DFT results

We ran PBE on Ta3Nb3Ge2 in R32 (-0.75% strain applied along the [0001] axis) and found that its calculated band-gap energy is 0.00 eV.
When Ni3AgAl4 in Cmmm ((001)-plane biaxial strain: +1.5%, cell clamped out of plane) is calculated with PBE, the DOS within ~0.2 eV of E_F is 0.329 states/eV per atom.
When WMo3Te8 in P-6m2 (+2.4% biaxial strain parallel to (0001)) is calculated with rev-vdW-DF2, the lattice parameter a is 3.619 Å, the lattice constant c is 27.80 Å, the theoretical density is 7.859 g/cm³, the mean NN distance is 2.749 Å, the smallest first-neighbour distance of tungsten is 2.752 Å and the maximum distance from W to its first-shell neighbors is 2.752 Å.
When Pb4SnSe5 in I4/mmm is calculated with GFN1-xTB (tight binding), the atomic volume is 25.2 Å³ per atom.
We ran PBE on thiospinel CuIr2S4 (-4.5% biaxial strain parallel to (001)) and found that its energy difference ΔE with respect to the unstrained lattice is 41.70 meV per atom and its direction-averaged in-plane stress σ_ip (positive for tension) is -8.730 GPa.
When CoZnO3 in R-3 ([0001] axis strained by +1%, remaining dimensions unchanged) is calculated with PBEsol, the mean NN distance is 1.880 Å, the smallest first-neighbour distance of oxygen is 1.857 Å and the maximum distance from O to its first-shell neighbors is 1.973 Å.
We ran PBEsol on Ba2LaCu3O7 in Pmmm and found that its maximum distance from La to its first-shell neighbors is 2.500 Å.
When Ti3Co3Ge2Si in P-62m is calculated with PBEsol, the lattice parameter a is 6.078 Å, the lattice constant c is 3.658 Å, the theoretical density is 7.006 g/cm³ and the mean NN distance is 2.420 Å.
We ran PBEsol+U on Zn2Sn2P3As in C2 (+2% biaxial strain in the (010) plane) and found that its calculated minimum direct energy gap is 0.582 eV.
We ran r2SCAN on zirconium monoarsenide in F-43m and found that its DOS within ~0.2 eV of E_F is 0.585 states/eV per atom and its Fermi velocity averaged over the Fermi surface is 4.955 10⁵ m/s.
In experiments on GaAlO3 (alloy, R-3c), the band gap is 6.45 eV (film, XPS energy-loss onset). We ran HSEsol on GaAlO3 in Pm-3m and found that its calculated band-gap energy is 0.00 eV.
When Ti3Pt3Ge2Si in P3m1 (-1% biaxial strain in the (0001) plane) is calculated with PET-OMat-S (machine-learned potential), the energy difference ΔE with respect to the unstrained lattice is 3.174 meV per atom and the direction-averaged in-plane stress σ_ip (positive for tension) is -2.923 GPa.
We ran HSE06 on In6PAs5 in P3m1 and found that its calculated band-gap energy is 0.56 eV.
We ran MS2 on W2MoO9 in Cmmm (remark: doubtful: it includes the strain energy of another functional's geometry) and found that its formation enthalpy is -2.07 eV per atom.
We ran PBE on W6IrPt in P4/mmm and found that its DOS within ~0.2 eV of E_F is 0.840 states/eV per atom.
We ran PBE+D3 on PbSi2N4 in Cc (remark: doubtful: it includes the strain energy of another functional's geometry) and found that its formation enthalpy is -0.20 eV per atom.